First-principles data

AlGaP2 [Cm] by DFT (r2SCAN) => lattice constant a 14.33 Å, lattice constant b 3.852 Å, lattice constant c 9.204 Å, density 3.233 g/cm³, mean distance to the nearest neighbour 2.362 Å, β of the conventional cell 105.8 °
Ir3Pa [Pm-3m] by r2SCAN+SOC => density of states within about 0.2 eV of the Fermi level 0.431 states/eV per atom, mean Fermi velocity 6.302 10⁵ m/s
TiTaO4 [Cmmm] by PBE+rVV10L => density of states within about 0.2 eV of the Fermi level 0.515 states/eV per atom, spin polarisation near the Fermi level 49.66 %, largest spin moment on one atom 0.470 μB
AuFeV2 [P4/mmm], external pressure of 4 GPa by PET-OMat-S (machine-learned potential) => volume 13.7 Å³/atom
Zn2SbI [P3m1], constrained to the Zn2AsI lattice by PBE+D3(BJ) => mean distance to the nearest neighbour 2.541 Å, mean distance from the Sb site to its 4 nearest neighbours 2.461 Å
In6AlBN8 [P-42m] by MACE-MPA-0 (machine-learned potential) (remark: without LO-TO splitting) => highest zone-center phonon 715 cm-1
ReTiW2S8 [P3m1], under uniaxial strain of +1% in the [11-20] direction by PBE+D3(BJ) (remark: doubtful) => density of states within about 0.4 eV of the Fermi level 0.296 states/eV per atom, spin polarisation near the Fermi level 12.58 %, largest spin moment on one atom 0.315 μB
BAs [P63/mmc] by DFT (LDA) => lowest optical phonon at the zone centre (negative if imaginary) 30.12 cm⁻¹
Al3GaCdMgO8 [R3m] by DFT-PBEsol => density 4.784 g/cm³, mean distance to the nearest neighbour 1.949 Å, lattice constant a 5.854 Å, lattice constant c 14.57 Å, mean distance from the Cd site to its 4 nearest neighbours 2.084 Å
wurtzite GaN [P63mc], +3% biaxial strain in the (0001) plane, other dimensions held by DFT-PBE => mean distance to the nearest neighbour 1.996 Å, shortest distance from Ga to its first shell of neighbours 1.996 Å, longest distance from Ga to its first shell of neighbours 2.014 Å
AlAsO4 [P3121], (0001)-plane biaxial strain: +1% by DFT-PBE => lattice constant a 5.188 Å, lattice constant c 11.43 Å, density 3.102 g/cm³, mean distance to the nearest neighbour 1.721 Å, shortest distance from As to its first shell of neighbours 1.708 Å, longest distance from As to its first shell of neighbours 1.712 Å [observed: unstrained AlAsO4 (quartz type (C8), P3121): a = 5.04 Å; unstrained AlAsO4 (trigonal, P3121): density = 3.25 g/cm³ (298 K)]
SnCuO2 [P4/nmm] by MACE-MPA-0 (machine-learned potential) => formation energy -1.01 eV/atom
beta-V2N [P-31m] by DFT-PBEsol => lattice constant a 4.866 Å, lattice constant c 4.510 Å, density 6.245 g/cm³, mean distance to the nearest neighbour 1.977 Å, shortest distance from N to its first shell of neighbours 1.977 Å, longest distance from N to its first shell of neighbours 1.979 Å [observed: a = 4.917, c = 4.568 Å (β), density = 5.99 g/cm³ (specific gravity)]
B1 HfC by MACE-MPA-0 (machine-learned potential) => volume 12.6 Å³/atom
beta-MoSi2 [P6222], (0001)-plane biaxial strain: +3.6% by DFT-PBEsol => volume 14.0 Å³/atom [observed: unstrained MoSi2 (I4/mmm): volume = 13.42 Å³/atom (diffraction)]
GaIn3O6 [R3] by PBE0@PBE => calculated band gap 3.33 eV